First-principles data

When cubic Ga<sub>4</sub>N in #221 is calculated with GGA-PBEsol, the volume per atom is 16 Å³/atom.
When cubic LiCd in #221 (at 1 gigapascals) is calculated with GGA-PBE, the volume per atom is 18 Å³/atom.
We ran r²SCAN on monoclinic Ga<sub>6</sub>P<sub>2</sub>AsSb<sub>3</sub> in #6 (-2.4% (001) biaxial strain) and found that its volume per atom is 24 Å³/atom.
When tetragonal Cu<sub>2</sub>ScN<sub>2</sub>I in #119 is calculated with SevenNet-l3i5 (machine-learned potential), the volume per atom is 15 Å³/atom.
When Si2NbTa2C5 in Imm2 is calculated with PET-OMAD-S (machine-learned potential), the volume per atom is 10 Å³/atom.
When tetragonal SrPbZr<sub>2</sub>O<sub>6</sub> in #121 is calculated with r²SCAN, the volume per atom is 14 Å³/atom.
When tetragonal CoCuMo<sub>2</sub> in #123 is calculated with SevenNet-0 (machine-learned potential), the volume per atom is 13 Å³/atom.
When tetragonal Ga<sub>2</sub>S<sub>2</sub>Te in #109 is calculated with revPBE, the volume per atom is 28 Å³/atom.
We ran LDA on hexagonal TaWCo<sub>6</sub> in #187 and found that its volume per atom is 11 Å³/atom.
We ran MS2 on LaGa2 in P6/mmm and found that its volume per atom is 23 Å³/atom. Experiment gives it a volume of 23.79 Å³/atom (diffraction).
When orthorhombic TiB in #62 (+0.8% (001) biaxial strain) is calculated with PET-OMAD-S (machine-learned potential), the volume per atom is 11 Å³/atom. In the lab, unstrained TiB (Pnma) shows a volume of 10.67 Å³/atom (diffraction).
We ran MACE-MPA-0 (machine-learned potential) on monoclinic Ta<sub>4</sub>Ru<sub>2</sub>N<sub>3</sub> in #12 (-0.75% (001) biaxial strain) and found that its volume per atom is 13 Å³/atom.
When Ga3AlBi4 in R3m is calculated with GGA-PBE, the volume per atom is 34 Å³/atom.
We ran LDA on ZrNiSn half-Heusler (-1% (001) biaxial strain) and found that its volume per atom is 18 Å³/atom. Experiment gives unstrained ZrNiSn (F-43m) a volume of 18.91 Å³/atom (diffraction).
We ran GGA-PBE on TaNbN2 in Pmma and found that its volume per atom is 11 Å³/atom.
We ran MACE-MPA-0+D3(BJ) (machine-learned potential) on WMoSe2Te2 in P3m1 and found that its volume per atom is 22 Å³/atom.
When tetragonal Mo<sub>2</sub>CuNiAl<sub>8</sub> in #123 (-3.6% (100) biaxial strain) is calculated with EAM (force field), the volume per atom is 20 Å³/atom.
We ran revPBE on rhombohedral InAlSbAs in #160 and found that its volume per atom is 30 Å³/atom.
When orthorhombic Ga<sub>3</sub>P<sub>2</sub>As in #44 is calculated with PET-OMat-S (machine-learned potential), the volume per atom is 22 Å³/atom.
When Cd2Hg3SeTe4 in Imm2 is calculated with GGA-PBE, the volume per atom is 34 Å³/atom.
We ran GGA-PBE on hexagonal Hf<sub>2</sub>S in #194 (-0.5% (11-20) biaxial strain) and found that its volume per atom is 19 Å³/atom.
We ran PW91 on orthorhombic TiSi<sub>2</sub>O<sub>6</sub> in #21 (+1% (001) biaxial strain) and found that its volume per atom is 16 Å³/atom.
We ran GGA-PBEsol on monoclinic ordered Mg<sub>0.25</sub>Zn<sub>0.75</sub>O in #8 (uniaxial [001] strain of +0.5%) and found that its volume per atom is 12 Å³/atom.
When tetragonal MgPb<sub>3</sub>O<sub>4</sub> in #107 (+2.25% (001) biaxial strain) is calculated with LDA, the volume per atom is 18 Å³/atom.